First-principles data

At the r²SCAN level, hexagonal MoNb₃N₄ (space group P6̄m2, #187) (+1% biaxial strain in the (0001) plane) shows a unit-cell parameter a of 2.984 Å, a lattice parameter c of 11.06 Å, a density of 8.386 g/cm^3, an average distance from each atom to its closest neighbor of 2.201 Å, a smallest first-neighbour distance of molybdenum of 2.182 Å and a longest Mo–X distance (X = first-shell neighbor) of 2.182 Å.
According to r²SCAN, rhombohedral In₄Ga₃P₅Bi₂ (space group R3m, #160) has a density of 6.761 g/cm^3, an average distance from each atom to its closest neighbor of 2.686 Å, a unit-cell parameter a of 3.819 Å, a lattice parameter c of 72.42 Å and a mean distance between the bismuth site and the 6 closest atoms of 3.227 Å.
According to HSE, orthorhombic PdBaS₂ (space group Cmcm, #63) (-2% biaxial strain in the (001) plane) has a unit-cell parameter a of 6.687 Å, a length of lattice vector b of 10.42 Å, a lattice parameter c of 5.770 Å, a density of 5.086 g/cm^3, an average distance from each atom to its closest neighbor of 2.538 Å and a smallest first-neighbour distance of barium of 3.094 Å.
At the r2SCAN+D3(BJ) level, triclinic C₁₀H₂₀N₆NiO₈S₂ (space group P1̄, #2) (at 0.5 GPa) shows a V/N of 8.7 Å^3/atom. When C10H20N6NiO8S2 (P-1) at ambient pressure is measured, the volume is 9.36 Å³/atom (293 K, diffraction).
At the MACE-MPA-0 (machine-learned potential) level, L12 Pd₃Ti (-3% biaxial strain in the (111) plane) shows a V/N of 14.5 Å^3/atom. When unstrained Pd3Ti (Pm-3m) is measured, the volume is 13.94 Å³/atom (diffraction).
At the GGA-PBEsol level, trigonal MnRu₂ (space group P3̄m1, #164) (remark: not the ground state) shows an E_form of 0.28 eV atom⁻¹.
According to MACE-MPA-0+D3(BJ) (machine-learned potential), triclinic C₅₂H₆₂Si₂ (space group P1̄, #2) has a V/N of 9.8 Å^3/atom. Experiment gives it a volume of 9.34 Å³/atom (123 K, diffraction).
At the HSE level, cubic Pb₃MgSe₄ (space group P4̄3m, #215) shows a V/N of 36.3 Å^3/atom.
According to HSE06+D3(BJ), trigonal Sn₅S₆Te₄ (space group P3m1, #156) (+1.6% biaxial strain in the (0001) plane) has a calculated energy gap of 0.00 eV.
At the r2SCAN+rVV10+SOC level, rhombohedral Bi₃S₄ (space group R3̄m, #166) (+1.6% biaxial strain in the (0001) plane) shows an electronic DOS in a window of about ±0.2 eV centered on the Fermi energy of 0.334 states/eV per atom.
According to r²SCAN, rhombohedral Mo₂Ti₂WC₅ (space group R3m, #160) (-2.4% biaxial strain in the (0001) plane) has an electronic DOS in a window of about ±0.2 eV centered on the Fermi energy of 0.427 states/eV per atom, an energy relative to the unstrained structure of 21.72 meV/atom and a half-trace of the in-plane stress tensor (compression negative) of -14.40 GPa.
At the GGA-PBEsol level, triclinic NbMn₂CaO₆ (space group P1, #1) shows a vt (polycrystal) of 3.284 km s⁻¹ and an elastic Debye temperature θD of 484.9 K.
According to GGA-PBEsol, cubic GaRu₂Fe (space group Fm3̄m, #225) (at 6 GPa) has an electronic DOS in a window of about ±0.2 eV centered on the Fermi energy of 0.813 states/eV per atom, an average Fermi velocity of 3.078 10⁵ m/s, a spin polarisation in the vicinity of the Fermi level of 52.99 %, a GH of 120.2 GPa, a modulus of elasticity (Hill average) of 314.2 GPa and an elastic modulus C11 of 375.1 GPa.
According to GGA-PBEsol, rhombohedral CrMn₂ZnO₆ (space group R3, #146) (+1.5% biaxial strain in the (0001) plane, other dimensions held) (remark: doubtful: the average over energy may be far from the value at the Fermi level itself, and can even change the other way) has an electronic DOS in a window of about ±0.2 eV centered on the Fermi energy of 0.262 states/eV per atom and a spin polarisation in the vicinity of the Fermi level of 96.06 %.
According to r2SCAN+rVV10, monoclinic Nb₆Ti₂C₄AsP₃ (space group Cm, #8) has a calculated energy gap of 0.00 eV.
According to GGA-PBEsol, orthorhombic SnAl₂GaIrSc₃Ge (space group Ima2, #46) has a V/N of 18.1 Å^3/atom.
According to BLYP, monoclinic Fe₂RuBi₃O₉ (space group C2/m, #12) has a calculated energy gap of 0.00 eV.
According to r²SCAN, orthorhombic Na₄C₄P₃N (space group Pmm2, #25) has an E_form of 0.30 eV atom⁻¹.
At the evGW@r2SCAN level, B-tantalum pentoxide (-4.5% uniaxial strain along [100]) shows a calculated energy gap of 5.61 eV. In the lab, unstrained Ta2O5 (phase not stated) shows a band gap of 3.9 eV.
According to GGA-PBEsol, tetragonal AgSrAs (space group I4₁md, #109) has a K0 of 58 GPa.
According to PET-OMat-S (machine-learned potential), orthorhombic GaMn₃ (space group Pmm2, #25) (at 4 GPa) has a V/N of 11.9 Å^3/atom.
According to GW (G0W0@PBEsol), AgSbS2 (space group Pnma) (at 3 GPa) has a calculated energy gap of 1.90 eV. When AgSbS2 (phase not stated) at ambient pressure is measured, the band gap is 1.72 eV.
At the r2SCAN+rVV10 level, monoclinic tungsten oxydichloride (space group C2/m, #12) (at 3 GPa) shows a V/N of 17.6 Å^3/atom.
According to BLYP+SOC, L12 Ni₃Pt (space group Pm3̄m, #221) (spins ferromagnetic) has a total magnetic moment per atom of 0.49 μB/atom. Measurements on Ni3Pt (Cu3Au type (L1_2), ordered, Pm-3m) find a saturation moment per atom of 0.38 μB (annealed, ordered; extrapolated to 0 K).